Calculated properties

- LaMnSiF [P4/mmm]: r²SCAN V/N 18.1 Å3/atom
- NiMnN [P4/mmm]: r²SCAN ΔE<sub>f</sub> -0.37 eV atom⁻¹
- MnNi<sub>3</sub>Ga intermetallic [I4mm]: r²SCAN ΔE<sub>f</sub> -0.30 eV atom⁻¹
- B3 lithium chloride: r²SCAN V/N 20.4 Å3/atom; vs measured: LiCl (Fm-3m): volume = 17.00 Å³/atom (diffraction)